Computed values

HSE06 hybrid DFT run on D0a Ni3Mo, (010) in-plane biaxial strain of +2.4% finished: density of states within about 0.2 eV of the Fermi energy = 0.420 states/eV per atom, strain-induced change in total energy = 18.39 meV/atom, half-trace of the in-plane stress tensor (compression negative) = 10.24 GPa
EV93 run on trigonal Zr3TiS4Se4 (space group P3m1) finished: orientationally averaged effective hole mass (harmonic average) = 0.309 m0
HSE06+D3(BJ) run on monoclinic TiZrTe4 (space group P2/m), biaxially strained by +2.4% in the (100) plane, cell otherwise fixed finished: calculated VBM–CBM gap = 0.00 eV
r2SCAN meta-GGA run on cubic silver(I) arsenate (space group P-43n), under 2 GPa finished: density of states within about 0.4 eV of the Fermi energy = 0.250 states/eV per atom
N12 run on hexagonal TiPo (space group P63/mmc) finished: V/N = 22.7 Å³ per atom [observed: volume 22.66 Å³/atom (diffraction)]
r2SCAN meta-GGA run on Ba2AgAu4Sb3 (space group P-4m2), +2.25% uniaxial strain along [110] finished: cell parameter a = 4.886 angstrom, lattice constant c = 10.95 angstrom, density = 9.759 g/cm3, avg. NN distance r_NN = 2.932 angstrom, minimum first-shell distance around Ag = 2.789 angstrom, largest Ag–ligand distance in the first coordination shell = 2.789 angstrom
HISS+SOC run on tetragonal PtTi2SiGe (space group I4/m) (remark: doubtful: it includes the strain energy of another functional's geometry) finished: ΔE relative to the Pmc21 configuration = 9.944 meV/atom
DFT (PBEsol) run on Ag12Sn2BiP (space group I4/mmm) finished: density of states within about 0.4 eV of the Fermi energy = 0.282 states/eV per atom
DFT (PBEsol) run on tetragonal Ni4MnPtFe2 (space group P4/mmm) (remark: without LO-TO splitting) finished: highest-frequency Γ mode without LO–TO splitting = 291 1/cm
PBEsol+D3(BJ) run on β-indium monoselenide, initial structure: P63/mmc finished: B_0 = 34 GPa [observed: InSe (phase not stated): bulk modulus 24 GPa]
r2SCAN meta-GGA run on rhombohedral Pt3Mo (space group R-3m) finished: B_0 = 270 GPa
SCC-DFTB+LJ (tight binding) run on monoclinic C20H8S2 (space group P21/c), under 2 GPa (remark: doubtful) finished: orientationally averaged effective hole mass (harmonic average) = 6.051 m0
DFT (PBEsol) run on cubic TlRhFeZr (space group F-43m) finished: calculated VBM–CBM gap = 0.00 eV
OFR2 run on tetragonal Cu4CaAs2 (space group P42/mnm), at the lattice parameters of CaCu4P2 finished: calculated VBM–CBM gap = 0.00 eV
DFT-LDA run on hexagonal Y2AsSb (space group P-6m2) (remark: doubtful: it includes the strain energy of another functional's geometry) finished: ΔE relative to the P63/mmc configuration = 36.92 meV/atom
PET-OMat-S (machine-learned potential) run on monoclinic Ti2CoS4 (space group C2/m) finished: V/N = 15.7 Å³ per atom